{"compound": "LiAg", "space_group": "R-3m", "method": "PBE", "mass density [g cm⁻³]": 5.730, "nearest-neighbor distance averaged over all atoms [Å]": 2.807, "a [Å]": 2.928, "lattice constant c [Å]": 13.45, "average distance from the Ag site to its 12 nearest neighbors [Å]": 2.867, "experiment": "LiAg (CsCl type, Pm-3m): density = 5.99 g/cm³"}
{"compound": "ScPb2NbO6", "space_group": "Amm2", "system": "-2% biaxial strain in the (001) plane", "method": "PBEsol", "a [Å]": 7.872, "b [Å]": 5.678, "lattice constant c [Å]": 5.994, "mass density [g cm⁻³]": 8.035, "nearest-neighbor distance averaged over all atoms [Å]": 2.026, "longest Pb–X distance (X = first-shell neighbor) [Å]": 2.439}
{"compound": "Cu2O", "space_group": "Pn-3m", "system": "+1.5% biaxial strain in the (001) plane", "method": "BLYP", "calculated energy gap [eV]": 0.43, "experiment": "unstrained Cu2O (Pn-3m): band gap = 2.17 eV (300 K, direct)"}
{"compound": "NiAs-type PtBi", "space_group": "P63/mmc", "method": "PBE", "density of electronic states g(E) within roughly 0.2 eV on either side of the Fermi level [states/eV per atom]": 0.461, "Fermi velocity averaged over the Fermi surface [10⁵ m/s]": 9.019}
{"compound": "NaCl-type SnSe", "method": "LDA", "atomic volume [A^3/atom]": 25.6, "experiment": "volume = 27.27 Å³/atom (diffraction)"}
{"compound": "HfZrCN", "space_group": "Cm", "system": "uniaxial strain ε = -1.6% along [100]", "method": "LDA", "a [Å]": 10.51, "b [Å]": 3.235, "lattice constant c [Å]": 9.106, "mass density [g cm⁻³]": 10.48, "nearest-neighbor distance averaged over all atoms [Å]": 2.255, "shortest C–neighbor distance in the first coordination shell [Å]": 2.244}
{"compound": "ordered Zr0.5Ti0.5Ge0.5Si1.5", "space_group": "C2", "system": "under biaxial strain of -1% in the (001) plane", "method": "LDA", "longest Si–X distance (X = first-shell neighbor) [Å]": 3.291, "relative change in the (001) interplanar spacing [%]": 0.308}
{"compound": "GdIr2P2", "space_group": "P3221", "method": "PBE+U", "a [Å]": 6.678, "lattice constant c [Å]": 7.119}